DFT results

InAlPAs [Pmm2] by r2SCAN+D4 => enthalpy of formation -0.51 eV per atom
stannite Cu2CdSiTe4 [I-42m, tetragonal], +2% biaxial strain parallel to (110) by evGW@r2SCAN => calculated minimum direct band gap 0.811 eV
Hf3Co6Al2In [Immm] by PBEsol => bulk modulus 182 GPa
rhombohedral ordered In0.75Ga0.25P0.25As0.75 [R3m, rhombohedral] by MACE-MPA-0 (machine-learned potential) => lowest zone-center optical phonon frequency (negative if imaginary) 37.70 cm⁻¹
tetragonal HfTi2Zn [P4/mmm, tetragonal] by TM => N(E) within ~0.2 eV of EF 1.022 states/eV per atom
trigonal MoPt2Au2 [P-3m1, trigonal], +1% [1-100] uniaxial strain by PBEsol => volume 15.9 A^3/atom
rhombohedral zirconium(IV) nitride [R-3m, rhombohedral] by PET-OMat-S (machine-learned potential) => volume 12.4 A^3/atom; vs observed: Zr3N4 (I-43d): volume = 10.94 Å³/atom (diffraction)
ZrAgCd2 [P4/mmm] by r2SCAN (remark: doubtful) => ρab (phonon-limited, 300 K) 32.58 μΩ-cm, phonon-limited electrical resistivity ρc at room temperature 48.53 μΩ-cm, λep 0.647, electron mean free path λ (300 K) 3.066 nm
tetragonal Ir2PdGa [P4/mmm, tetragonal], in the Ir2NiGa lattice by HSE06 => lowest zone-center optical phonon frequency (negative if imaginary) 64.11 cm⁻¹
monoclinic Y4CNS2 [P2/m, monoclinic] by r2SCAN+SOC => calculated energy gap 0.00 eV
tetragonal WRuAl2 [I4/mmm, tetragonal] by MACE-MPA-0 (machine-learned potential) => lowest zone-center optical phonon frequency (negative if imaginary) 18.59 cm⁻¹
cubic Zr3TaC [Pm-3m, cubic] by HISS => calculated energy gap 0.00 eV
hexagonal V6Ge2P [P-62m, hexagonal] by r2SCAN => calculated energy gap 0.00 eV
trigonal In2Ga3AlP6 [P3m1, trigonal] by PET-MAD-S 1.6 (machine-learned potential) (remark: without LO-TO splitting) => maximum zone-center phonon frequency (no LO-TO splitting) 452 cm⁻¹
orthorhombic Y2Pt2Zn [Immm, orthorhombic] by PET-MAD-S 1.6 (machine-learned potential) (remark: without LO-TO splitting) => maximum zone-center phonon frequency (no LO-TO splitting) 198 cm⁻¹
tetragonal In3Sn [I4/mmm, tetragonal] by r2SCAN => lattice constant a 4.719 angstrom, length of lattice vector c 9.539 angstrom, theoretical density 7.241 g/cm3, average distance from each atom to its closest neighbor 3.337 angstrom
hexagonal ScCu2Sn3 [P6/mmm, hexagonal] by HSE06 => volume 22.0 A^3/atom
rhombohedral ordered GaP0.125As0.75Sb0.125 [R3m, rhombohedral] by PBEsol => elastic stiffness constant C44 36.68 GPa, Hill-averaged Poisson ratio 0.249, Vickers hardness HV from an empirical formula 6.132 GPa, vL (polycrystal) 4.822 km/s, transverse sound velocity vt of the polycrystalline aggregate 2.788 km/s, Debye temperature from elastic constants 323.8 K
rhombohedral InAl3NSb3 [R3m, rhombohedral] by PET-OMat-S (machine-learned potential) (remark: doubtful: the cell is unstable against strain in DFT) => bulk modulus 55 GPa
monoclinic BiInSb2Se6 [Cm, monoclinic] by optB86b-vdW (remark: doubtful: it includes the strain energy of another functional's geometry) => enthalpy of formation -0.35 eV per atom
rhombohedral lanthanum gallate [R-3c, rhombohedral] by AM05 => average ε∞ 5.027, mean long-wavelength refractive index 2.242, Δn (ne − no) -0.062
rhombohedral In6GaP7 [R3m, rhombohedral] by r2SCAN => mh* (harmonic average over directions) 0.182 m_e
NbVAu2 [P4/mmm], +1.5% biaxial strain in the (110) plane, other dimensions held by optPBE-vdW (remark: without LO-TO splitting) => maximum zone-center phonon frequency (no LO-TO splitting) 178 cm⁻¹
tetragonal Cu4ZrTe4 [I-42m, tetragonal] by PBEsol => elastic stiffness constant C13 47.97 GPa, elastic stiffness constant C33 101.1 GPa, elastic stiffness constant C44 32.39 GPa, Hill-averaged Poisson ratio 0.294, vL (polycrystal) 3.916 km/s, transverse sound velocity vt of the polycrystalline aggregate 2.114 km/s